Computed values

When MgNi₆As₄ [P-6m2, No. 187] is calculated with r²SCAN, the average volume per atom is 13.3 Å3/atom.
When Mn₅Co₃ (130) [Cmmm, No. 65] is calculated with r²SCAN, the work function Φ is 3.92 eV.
We ran r²SCAN on Nb₃Te₂ [I4/mmm, No. 139] and found that its logarithmic moment ω_log of the Eliashberg spectral function at the r2SCAN level is 14.2 meV, its clean-limit London penetration depth (r2SCAN) is 59 nm, its intrinsic coherence length ξ0 from r²SCAN is 445 nm, its Fermi-surface variation of the superconducting energy gap Δ calculated with r2SCAN is 84 % and its twice the first moment of the Eliashberg function α²F(ω) in r2SCAN is 149 meV².
We ran r²SCAN on ZrTiC [C2/m, No. 12] and found that its bulk modulus is 128 GPa.
We ran r²SCAN on LiCaP [Pnma, No. 62] and found that its magnetic moment per atom is 0.00 Bohr magnetons per atom.
We ran r²SCAN on CdCr₂SeS₃ [Imm2, No. 44] and found that its maximum local magnetic moment is 2.83 μB, its volume magnetization μ0M is 0.50 T and its magnetic energy difference ΔE = E_other − EFM (lowest-energy other order) is 8 meV per magnetic atom.
When KPt₂S₃ [R-3m, No. 166] is calculated with r²SCAN, the mass density is 6.27 g/cm³, the decomposition energy (negative if stable) is -49 meV per atom and the cohesion energy is 4.32 eV/atom. Experiment gives KPt2S3 (phase not stated) a density of 6.44 g/cm³ (288 K).
We ran r²SCAN on AgMnF₆ (010) [P-1, No. 2] and found that its E_vac − E_VBM is 9.06 eV.
We ran r²SCAN on Hf2NbFe8Al [P3m1] and found that its average volume per atom is 13.8 Å3/atom.
We ran r²SCAN on Ti₂SnC MAX phase [P6₃/mmc, No. 194] and found that its ρ(300 K) is 14.0 μΩ cm.
When the (131) surface of TbCuSi2 [Cmcm] is calculated with r²SCAN, the work function Φ is 4.32 eV.
When the (100) surface of Cr3Si [Pm-3n] (no spin) is calculated with PBEsol, the work function Φ is 4.55 eV. Experimentally, Cr3Si (phase not stated) has a work function of 3.23 eV (1400 K, thermionic emission).
We ran DD-RSH-CAM with spin-orbit coupling on ZnAlAsS [R3m] and found that its theoretical DD-RSH-CAM direct–fundamental gap difference Eg,dir − Eg is 0.00 eV.
We ran r²SCAN on MoAlB MAB phase and found that its bulk modulus is 225 GPa. In the lab, it shows a bulk modulus of 232.9 GPa (layered orthorhombic MoAlB, ceramic, 300 K, resonant ultrasound spectroscopy).
When Sb₂C₄O₅F₁₂ (001) [C2/c, No. 15] is calculated with r²SCAN+D4, the specific surface energy is 0.12 J/m2.
When Hg₂BeTe₃ [Cmc2₁, No. 36] is calculated with r²SCAN, the mass density is 7.22 g/cm³, the decomposition energy (negative if stable) is 18 meV per atom and the cohesion energy is 2.19 eV/atom.
We ran a learned potential, Reuss's bound at 300 K, on a structure that the potential relaxed and DFT didn't on LiSrPO₄ [P6₁, No. 169] and found that its Reuss bulk modulus at 300 K from a machine-learning interatomic potential is 72.2 GPa.
When HfWN₂ [P4/mmm, No. 123] is calculated with r²SCAN, the heat of formation is -0.83 eV/atom.
When Ag5Cr2F12 [P-1] is calculated with r²SCAN+U, the magnetic moment per atom is 0.26 Bohr magnetons per atom.
When Mo₃Co₃C [Fd-3m, No. 227] is calculated with r²SCAN, the mass density is 9.38 g/cm³, the decomposition energy (negative if stable) is 60 meV per atom, the cohesion energy is 5.52 eV/atom and the density of states at the Fermi level is 0.91 per eV per atom.
When PtIn [C2/m, No. 12] is calculated with r²SCAN, the bulk modulus is 146 GPa.
When MnSnF₄ (110) [Cmc2₁, No. 36] is calculated with r²SCAN+U, the specific surface energy is 0.29 J/m2.
We ran derived from VASP (r²SCAN) and from the RPA on formation and cohesion (on r²SCAN's orbitals) on RuB [F-43m, No. 216] and found that its discrepancy in energy of formation between the random-phase approximation and the exchange-correlation functional is 0.17 eV/atom.
We ran r²SCAN on TiFePt₂ (112) [I4/mmm, No. 139] and found that its work function Φ is 4.60 eV.